Computed values

CuWO4 in P21/c by N12 (remark: not the ground state) => density of states within about 0.4 eV of the Fermi level 0.289 states/eV per atom, spin polarisation near the Fermi level -25.91 %, largest spin moment on one atom 0.528 μB [lab value: CuWO4 (P-1): ordered moment 0.67 μB (for Cu)]
MoReS4 in Pm, no. 6, atomically thin sheet, 1 layer by optPBE-vdW => ionization potential 4.88 eV
Zn7SSe6 in Imm2, neutral Zn vacancy (site 4 of 4), 28-atom cell by PBEsol (remark: doubtful) => net spin moment of the cell 0.236 μB, largest spin moment on one atom 0.068 μB
tetragonal SiS2 in I-42d, Se substituting for Si, 1 in 8 by HSE03 (remark: doubtful) => calculated widest gap near the Fermi level 1.213 eV